Simulation summary

1. GaAl<sub>3</sub>SeTe<sub>5</sub> [Pm], at the lattice parameters of GaSb<sub>3</sub>SeTe<sub>5</sub>: r2SCAN+rVV10 nearest-neighbor distance averaged over all atoms 2.585 angstrom, average of the 6 shortest interatomic distances from the Al site 3.015 angstrom
2. NiPtAl<sub>2</sub> [I-4m2]: DFT (PBEsol) lowest q = 0 optical phonon frequency ν<sub>opt</sub> (minus sign if imaginary) 142.9 cm-1
3. YScV2O8 [I-4]: PET-MAD-S 1.6 (machine-learned potential) volume per atom 11 Å³/atom
4. delafossite CuAlO2 [R-3m], -0.8% uniaxial strain along [11-20]: hybrid DFT (HSE06) calculated smallest valence-to-conduction band gap at the same k-point 3.978 eV
5. TaTi3Sb2P2 [P3m1]: MS-B86bl average DOS within approximately ±0.2 eV of the Fermi level 0.403 states/eV per atom
6. D022 TaPd3 [I4/mmm]: hybrid DFT (HSE06) volume per atom 15 Å³/atom [observed: volume 15.01 Å³/atom (diffraction)]
7. In<sub>6</sub>NP<sub>4</sub>As [P3m1]: DFT (r2SCAN) calculated bandgap energy 0.0 eV
8. Co<sub>4</sub>Rh [I4/m], (001) in-plane biaxial strain of +2%: PBEsol+SOC calculated bandgap energy 0.0 eV
9. HgCdSTe [R3m]: MACE-MPA-0 (machine-learned potential) modulus of rigidity (Hill average) 13.36 GPa, Hill Young's modulus E<sub>H</sub> 35.98 GPa, elastic constant C<sub>11</sub> 61.17 GPa, elastic constant C<sub>12</sub> 29.02 GPa, elastic constant C<sub>13</sub> 26.14 GPa, elastic constant C<sub>33</sub> 65.85 GPa
10. In4BAs4Sb [R3m]: DFT (PBEsol) lowest q = 0 optical phonon frequency ν<sub>opt</sub> (minus sign if imaginary) 30.47 cm-1
11. BaScGeF [P4/nmm], (110) in-plane biaxial strain of -1%: DFT (r2SCAN) (110) out-of-plane strain 0.634 %
12. CaMnBr<sub>4</sub>Cl<sub>2</sub> [C2]: hybrid DFT (HSE06) maximum local spin moment 3.492 Bohr magnetons
13. BiAsSe<sub>3</sub> [R3m]: rVV10 modulus of rigidity (Hill average) 23.13 GPa, Hill Young's modulus E<sub>H</sub> 58.40 GPa, elastic constant C<sub>11</sub> 87.07 GPa, elastic constant C<sub>12</sub> 28.80 GPa, elastic constant C<sub>13</sub> 26.16 GPa
14. CoGeN<sub>2</sub> [P6<sub>3</sub>/mmc]: MACE-MPA-0 (machine-learned potential) (remark: doubtful: it relaxed to a cell whose proportions differ from the given one's by over 8%) lowest q = 0 optical phonon frequency ν<sub>opt</sub> (minus sign if imaginary) 26.67 cm-1
15. Sr<sub>4</sub>Au<sub>4</sub>As<sub>3</sub>P [Imm2]: HISS (remark: doubtful: it includes the strain energy of another functional's geometry) ΔH<sub>mix</sub> relative to SrAuP (Cmc21) and SrAuAs (Cmc21) 1.201 meV per atom
16. Zr<sub>3</sub>S<sub>2</sub>Se<sub>4</sub> [R3], P = 0.5 GPa: r2SCAN+D3(BJ) volume per atom 24 Å³/atom
17. Ag, (111) plane strained biaxially by +3%, remaining dimensions unchanged: PET-MAD-S 1.6 (machine-learned potential) elastic strain energy 17.23 meV per atom, mean in-plane normal stress in the tension-positive convention 4.799 GPa
18. K<sub>2</sub>Li<sub>2</sub>TiSe<sub>4</sub> [C222], shear strain of +2.25% between the [100] and [001] directions: B3LYP calculated bandgap energy 3.1 eV
19. MoCu<sub>2</sub>Al [P4/mmm]: DFT (r2SCAN) bulk resistivity at room temperature 21 μΩ·cm
20. TiAg<sub>3</sub> [P6<sub>3</sub>/mmc], (0001) in-plane biaxial strain of -2%: PBEsol+DMFT highest long-lived on-site d-electron moment in the paramagnetic (PM) phase 0.853 Bohr magnetons, maximum instantaneous local moment of a d shell 1.843 Bohr magnetons, quasiparticle mass enhancement 1.666
21. V<sub>2</sub>ZrN [Cmmm]: DFT (PBEsol) enthalpy of formation -0.8 eV atom⁻¹
22. LiAgPb2I6 [R3], at 2 GPa: hybrid DFT (HSE06) calculated smallest valence-to-conduction band gap at the same k-point 3.316 eV
23. α-SnO: rVV10 volume per atom 19 Å³/atom [observed: volume 18.13 Å³/atom (296 K, diffraction)]
24. BaO4Br2 [Ccce]: r2SCAN+D3(BJ)-ATM static k value 6